## CaMnSi (P4/nmm), +0.75% uniaxial deformation along [001]
MACE-MPA-0 (machine-learned potential) results
remark: doubtful: it relaxed to a cell whose proportions differ from the given one's by over 8%
volume per atom: 20.8 Å³ per atom
experiment: unstrained CaMnSi (P4/nmm): volume 20.81 Å³/atom (diffraction)

## Mo2N (R-3m), under biaxial strain of -0.75% in the (0001) plane
PET-OMat-S (machine-learned potential) results
volume per atom: 12.0 Å³ per atom
experiment: unstrained Mo2N (I41/amd): volume 11.76 Å³/atom (diffraction)